First-principles data

When SrMnSn2O7 (space group Ama2) is calculated with PBE+U, the V/N is 16.2 Å³ per atom.
When CsCl-type strontium telluride (space group Pm-3m) (under 2 GPa) is calculated with TPSS, the V/N is 32.4 Å³ per atom.
When NbMoCr<sub>2</sub>N<sub>2</sub> (space group P4mm) is calculated with SevenNet-l3i5 (machine-learned potential), the V/N is 11.2 Å³ per atom.
When Ag<sub>3</sub>CuSe<sub>2</sub> (space group R32) (biaxial ε<sub>∥</sub> = -1%, (11-20) plane) is calculated with vdW-DF-C09, the V/N is 20.9 Å³ per atom.
We ran PET-OMat-S+D3(BJ) (machine-learned potential) on Ga<sub>3</sub>NAs<sub>2</sub> (space group I-4m2) (biaxial ε<sub>∥</sub> = +1.6%, (001) plane) and found that its V/N is 18.8 Å³ per atom.
When CaCuOSe (space group P4/nmm) is calculated with DFT-PBEsol, the V/N is 19.3 Å³ per atom.
When ordered AgGaS<sub>0.5</sub>Te<sub>1.5</sub> (space group P1) is calculated with DFT-PBEsol, the V/N is 27.3 Å³ per atom.
We ran DFT (r2SCAN) on ScLuO<sub>3</sub> (space group R-3c) and found that its V/N is 13.4 Å³ per atom.
We ran SCAN+rVV10 on Zn<sub>3</sub>SiSe<sub>2</sub>F<sub>6</sub> (space group P-3m1) and found that its V/N is 16.0 Å³ per atom.
When Pt<sub>2</sub>ZnGa<sub>2</sub> (space group P-3m1) is calculated with DFT (LDA), the V/N is 15.7 Å³ per atom.
When Cs<sub>3</sub>SO<sub>4</sub>F (space group P-43m) is calculated with DFT (r2SCAN), the V/N is 23.2 Å³ per atom.
When ordered In<sub>0.6</sub>Al<sub>0.4</sub>P<sub>0.2</sub>Sb<sub>0.8</sub> (space group C2) (biaxial ε<sub>∥</sub> = -1.5%, (001) plane) is calculated with PET-OMAD-S (machine-learned potential), the V/N is 29.6 Å³ per atom.
We ran rev-vdW-DF2 on MnS<sub>6</sub>F<sub>2</sub> (space group C2/m) (biaxial ε<sub>∥</sub> = -2.4%, (010) plane) and found that its V/N is 18.1 Å³ per atom.
When Ni3Cd (space group I4/mmm) is calculated with SevenNet-l3i5 (machine-learned potential), the V/N is 13.0 Å³ per atom.
As measured, unstrained Zr0.5Ti0.5Se2 (P2/m) has a volume of 23.13 Å³/atom (diffraction). When ordered Zr<sub>0.5</sub>Ti<sub>0.5</sub>Se<sub>2</sub> (space group P2/m) (uniaxial strain ∥ [010]: -2%) is calculated with vdW-DF3-opt2, the V/N is 22.9 Å³ per atom.
When V<sub>4</sub>TaC<sub>5</sub> (space group I4/m) is calculated with r2SCAN+SOC, the V/N is 9.4 Å³ per atom.
When AgZnBi (space group C2/m) (+1.2% biaxial strain in the (010) plane) is calculated with DFT (r2SCAN), the V/N is 23.1 Å³ per atom.
When PrVOSe<sub>2</sub> (space group C2/m) (biaxial ε<sub>∥</sub> = -1%, (001) plane) is calculated with PET-OMat-S (machine-learned potential), the V/N is 19.2 Å³ per atom.
We ran DFT (LDA) on V<sub>4</sub>GaGe (space group P4/mmm) and found that its V/N is 13.0 Å³ per atom.
We ran DFT-PBEsol on Pd<sub>6</sub>Si (space group P4/mmm) and found that its V/N is 14.8 Å³ per atom.
Experimentally, SeO2 (P42/mbc) at ambient pressure has a volume of 14.65 Å³/atom (173 K, diffraction). We ran r2SCAN+D3(BJ) on selenium dioxide (space group P2<sub>1</sub>2<sub>1</sub>2<sub>1</sub>) (under 1 GPa) and found that its V/N is 13.8 Å³ per atom.
When zinc-blende MgSe (space group F-43m) is calculated with DFT (r2SCAN), the V/N is 26.2 Å³ per atom.
We ran DFT-PBEsol on Cr<sub>7</sub>Pt (space group I4/mmm) (remark: doubtful) and found that its V/N is 11.9 Å³ per atom.
We ran r2SCAN+SOC on Al<sub>5</sub>Ag (space group Pmma) and found that its V/N is 16.4 Å³ per atom.
When unstrained Cr2N (P-31m) is measured, the volume is 9.97 Å³/atom (diffraction). We ran DFT-PBEsol on hexagonal dichromium nitride (uniaxial strain ∥ [1-100]: +3%) and found that its V/N is 9.5 Å³ per atom.
When TiAl2 (Cmmm) is measured, the volume is 16.09 Å³/atom (diffraction). We ran DFT (LDA) on ZrGa2-type TiAl<sub>2</sub> and found that its V/N is 15.1 Å³ per atom.
When HfNb<sub>3</sub>C<sub>2</sub>P<sub>2</sub> (space group P3m1) is calculated with MACE-MPA-0 (machine-learned potential), the V/N is 14.0 Å³ per atom.
We ran DFT (LDA) on H-phase Ti<sub>2</sub>AlC (uniaxial strain ∥ [1-100]: -3%) and found that its V/N is 13.0 Å³ per atom.
When chlorogermane (space group Cmc2<sub>1</sub>) (under 1 GPa) is calculated with rVV10, the V/N is 14.4 Å³ per atom.
We ran PET-OMAD-S (machine-learned potential) on Y6NiGe2 (space group P-62m) (-2% biaxial strain in the (10-10) plane) and found that its V/N is 23.6 Å³ per atom.
When BaHfSb<sub>2</sub>O<sub>8</sub> (space group C2/m) is calculated with hybrid DFT (HSE06), the V/N is 17.5 Å³ per atom.
When VB<sub>3</sub> (space group R-3m) is calculated with DFT-PBEsol, the V/N is 7.7 Å³ per atom.